Computed values

When NiCrO4 (Cmcm) is measured, the volume is 11.57 Å³/atom (diffraction). We ran DFT-PBE on nickel chromate (NiCrO4) (Cmcm) (remark: doubtful) and found that its average volume per atom is 11.7 Å³/atom. When Sr2ZrTiO6 (P4mm) (6 GPa) is calculated with rigid-ion Morse (force field) (remark: doubtful), the average volume per atom is 12.8 Å³/atom. When RuNi2AgAl4 (R-3m) (+1.2% biaxial strain in the (0001) plane) is calculated with PET-OMat-S (machine-learned potential), the average volume per atom is 13.7 Å³/atom. Experimentally, HfO2 (Fm-3m) has a volume of 11.15 Å³/atom (diffraction). We ran DFT (LDA) on cubic hafnium oxide (Fm-3m) and found that its average volume per atom is 10.4 Å³/atom. When GaBSb2 (R3m) is calculated with PET-MAD-S 1.6 (machine-learned potential), the average volume per atom is 23.1 Å³/atom. When TaCo2Al (P4/mmm) is calculated with MACE-MPA-0 (machine-learned potential) (remark: doubtful: it relaxed to a cell whose proportions differ from the given one's by over 8%), the average volume per atom is 13.0 Å³/atom. When WMoP2As2 (Cm) is calculated with DFT-r2SCAN, the average volume per atom is 15.9 Å³/atom. When InAlO3 (Pm-3m) is calculated with DFT-PBEsol, the average volume per atom is 9.9 Å³/atom. When PtPd2NiSi4 (Pm) (-1.5% equibiaxial strain in (001)) is calculated with DFT-PBEsol, the average volume per atom is 13.8 Å³/atom. We ran DFT-r2SCAN on ZrPtAs2Cl2 (P2/m) and found that its average volume per atom is 22.4 Å³/atom. Experiment gives unstrained RbO4Cl (F-43m) a volume of 18.65 Å³/atom (diffraction). When RbO4Cl (F-43m) (-1.2% equibiaxial strain in (001)) is calculated with DFT-PBE, the average volume per atom is 19.7 Å³/atom. Measurements on La2CuO4 (Cmce) find a volume of 13.58 Å³/atom (diffraction). When T′-phase lanthanum cuprate is calculated with PBE+D3, the average volume per atom is 14.5 Å³/atom.